{"formula": "CaBi2O6", "sg": "P-31m", "case": "(11-20) surface, 5.5 Å film", "xc": "r2SCAN", "valence band maximum below the vacuum level [eV]": 7.51}
{"formula": "tetragonal AuCs2H5", "sg": "I4mm", "case": "(100) slab, 6.2 Å thick", "xc": "TASK", "valence band maximum below the vacuum level [eV]": 2.98}
{"formula": "rhombohedral lithium hexafluoroantimonate(V)", "sg": "R-3", "case": "(10-10) slab, 4.5 Å thick", "xc": "r2SCAN", "valence band maximum below the vacuum level [eV]": 7.71}
{"formula": "ZrSeTe", "case": "sheet", "xc": "BEEF-vdW", "valence band maximum below the vacuum level [eV]": 5.09}
{"formula": "orthorhombic CdCu2SiS2Te2", "sg": "Fmm2", "case": "(110) slab, 11.5 Å thick", "xc": "HSEsol", "valence band maximum below the vacuum level [eV]": 5.93}
{"formula": "monoclinic STO", "sg": "P21/m", "case": "(100) slab, 16.1 Å thick", "xc": "HSE06", "valence band maximum below the vacuum level [eV]": 6.55, "experiment": "SrTiO3 (cubic perovskite, Pm-3m): ionisation energy 7.5 eV ((001) face, photoelectron spectroscopy)"}
{"formula": "rhombohedral Zn3Mg2SSe4", "sg": "R3m", "case": "(11-20) slab, 4.0 Å thick", "xc": "EV93", "valence band maximum below the vacuum level [eV]": 5.52}
{"formula": "cubic IrRaNaH6", "sg": "F-43m", "case": "(110) slab, 8.4 Å thick", "xc": "HSE06", "remark": "doubtful: the cells may differ in a second way, such as a distortion that only some of them made, so their differences needn't come from the stated change", "valence band maximum below the vacuum level [eV]": 5.44}
{"formula": "WMoS3Se", "sg": "P2/m", "case": "sheet, 2 layers", "xc": "HSE12s", "valence band maximum below the vacuum level [eV]": 6.08}
{"formula": "monoclinic Ge2SSe", "sg": "P21/c", "case": "freestanding sheet, layer number N = 1", "xc": "rev-vdW-DF2", "valence band maximum below the vacuum level [eV]": 4.88, "experiment": "Ge2SSe (alloy, Pnma): ionisation energy 5.6 eV (XPS)"}
{"formula": "orthorhombic AlIn4As2Sb3", "sg": "Imm2", "case": "(100) slab, 8.9 Å thick", "xc": "PBEsol", "valence band maximum below the vacuum level [eV]": 4.65}
{"formula": "monoclinic SnPb4Se4Te", "sg": "Cm", "case": "(010) slab, 6.5 Å thick", "xc": "PBEsol", "valence band maximum below the vacuum level [eV]": 4.48}